| Compound | Space group | Case | Theory | Remark | Calculated band gap [eV] | measured |
|---|---|---|---|---|---|---|
| AlB3N4 | Pmm2 | at 1.5 GPa | GW (G0W0 from PBE) | - | 3.9 | - |
| trigonal Ge₂Sc₂Te₅ | P3̄m1, #164 | - | HSE03 | - | 1.0 | - |
| tetragonal ordered Cd₀.₅Zn₀.₅Te | P4̄m2, #115 | - | r²SCAN | - | 1.3 | - |
| orthorhombic MgZn₃S₂Se₂ | Amm2, #38 | - | HSE06@PBE | - | 2.8 | - |
| W3MoS2Te6 | Pm | +2% biaxial strain in the (001) plane | PBE+D3(BJ) | - | 0.0 | - |
| Ti3TaO8 | P2/m | - | HSE06 | - | 0.0 | - |
| orthorhombic MgCdSSe | Pmm2, #25 | uniaxial [010] strain of +0.5% | HSE06@PBE | - | 2.6 | - |
| Ca3Zn6As3BiP2 | P31m | +1.6% uniaxial strain along [11-20], other dimensions held | HSEsol | - | 0.9 | - |
| tetragonal BaAg₂Se₂ | I4/mmm, #139 | biaxial ε∥ = -2%, (001) plane | HSE06@PBE | - | 1.6 | - |
| tetragonal aluminum niobate | P4̄m2, #115 | under 12 GPa | HSE06 | - | 3.8 | - |
| tetragonal BaAl₂HfO₆ | P4/mmm, #123 | - | PBE | - | 2.0 | - |
| La2ScFeO6 | R-3 | - | r²SCAN | - | 0.0 | - |
| LaBiFe2O6 | R32 | -2.4% biaxial strain in the (0001) plane, other dimensions held | PBEsol | - | 0.0 | unstrained LaBiFe2O6 (orthorhombic perovskite, Pnma): band gap 2.17 eV (ceramic, UV-Vis-NIR diffuse reflectance) |
| cubic zirconium silicate | F4̄3m, #216 | - | PW91 | - | 4.9 | ZrSiO4 (body-centred tetragonal, I41/amd): band gap 6.5 eV (approximate experimental value) |
| trigonal ordered WS₀.₅Se₁.₅ | P3m1, #156 | - | GW (G0W0 from PBE) | - | 1.2 | - |
| rhombohedral SrZrPd₂Bi₂ | R3m, #160 | - | vdW-DF | doubtful: the gap is so narrow that the bands may be crossed or inverted | 0.1 | - |